DFT results

PET-MAD-S 1.6 (machine-learned potential) predicts that LiNbO3-type ZnTiO<sub>3</sub> (space group R3c, no. 161) (+0.8% uniaxial deformation along [1-100]) has a volume of 10.3 Å³/atom. LDA predicts that HfV<sub>5</sub>C<sub>3</sub>N<sub>3</sub> (space group P3m1, no. 156) (remark: doubtful: it includes the strain energy of another functional's geometry) has an energy of formation of -0.92 eV/atom. LDA gives BiSeCl (space group P2<sub>1</sub>/m, no. 11) a volume of 27.8 Å³/atom. vdW-DF-cx gives CoAg5 (space group Cmmm) (remark: not the ground state) a net moment of 0.27 μB/atom. TASK gives Ta2NbSe6H3 (space group Cm) a hole mass (harmonic mean over directions) of 0.822 m_e. EV93 predicts that In<sub>2</sub>Ga<sub>3</sub>AsBi<sub>4</sub> (space group Imm2, no. 44) has a density of states within about 0.2 eV of the Fermi level of 0.068 states/eV per atom. PBEsol gives NiNbVO<sub>6</sub> (space group P1, no. 1) a largest spin moment on one atom of 1.506 μB. PET-MAD-S 1.6 (machine-learned potential) predicts that SnZn<sub>3</sub>TeSe<sub>3</sub> (space group Pm, no. 6) has a volume of 26.4 Å³/atom. PBEsol gives Lu<sub>2</sub>Pd<sub>2</sub>Si (space group Immm, no. 71) a shear modulus (Hill average) of 38.89 GPa, a Young's modulus (Hill average) of 105.5 GPa, a Drude plasma energy (mean over directions) of 4.592 eV, a resistivity times mean free path, ρλ (mean over directions) of 12.02 10⁻¹⁶ Ω m², a Poisson's ratio (Hill average) of 0.356 and a longitudinal speed of sound in a polycrystal of 4.079 km/s. r2SCAN+SOC gives BaSc<sub>2</sub>Te<sub>4</sub> (space group Cccm, no. 66) (remark: doubtful: it includes the strain energy of another functional's geometry) an energy of formation of -1.49 eV/atom. r2SCAN+rVV10 gives NaGaO<sub>2</sub> (space group I-42d, no. 122) a volume of 12.6 Å³/atom. Experimentally, NaGaO2 (Pna21) has a volume of 13.12 Å³/atom (diffraction). BEEF-vdW gives GaSBr (space group C2/m, no. 12) (remark: doubtful) a hole mass (harmonic mean over directions) of 1.188 m_e. MACE-MPA-0 (machine-learned potential) predicts that CaAgMgSi2 (space group I-4m2) has a lowest optical phonon at the zone centre (negative if imaginary) of 91.70 cm⁻¹. r²SCAN predicts that Li<sub>2</sub>TiN<sub>2</sub> (space group P-3m1, no. 164) (+1.2% uniaxial deformation along [1-100]) has a mean transverse strain of -0.256 %. r²SCAN gives FrBe2BO3F2 (space group R32) (+2% biaxial strain in the (0001) plane, other dimensions held) a lowest optical phonon at the zone centre (negative if imaginary) of 61.40 cm⁻¹, a mean electronic relative permittivity of 2.283, a long-wavelength refractive index (mean over directions) of 1.511 and a birefringence (extraordinary less ordinary index) of -0.060. MN15 predicts that Ba5Se4Te (space group Immm) (on the lattice of Pb5Se4Te) has a calculated smallest direct gap of 2.929 eV. HSE06 gives Ag<sub>2</sub>Cu<sub>3</sub>Al<sub>2</sub> (space group C2/m, no. 12) (-2% uniaxial deformation along [001]) a calculated band gap of 0.00 eV. SCAN gives Ir<sub>2</sub>PdGa<sub>3</sub> (space group P4/mmm, no. 123) (strained +1.5% in shear between [100] and [001]) a density of states within about 0.2 eV of the Fermi level of 0.213 states/eV per atom. HSE12 gives NbOsP (space group F-43m) (remark: without LO-TO splitting) a top optical phonon of 283 cm-1. LDA predicts that Sn2Pb2CGe3 (space group Pmm2) has an elastic Debye temperature of 240.3 K. HSE06 gives MgTiN<sub>2</sub> (space group I4<sub>1</sub>/amd, no. 141) a calculated band gap of 0.76 eV. r²SCAN gives MoRh<sub>2</sub> (space group Immm, no. 71) a volume of 14.2 Å³/atom. WC gives Co<sub>2</sub>C (space group Pnnm, no. 58) (biaxially strained by -1.5% in the (001) plane) a density of states within about 0.2 eV of the Fermi level of 0.908 states/eV per atom. SevenNet-l3i5 (machine-learned potential) gives yuanjiangite (AuSn) a lowest optical phonon at the zone centre (negative if imaginary) of 38.45 cm⁻¹.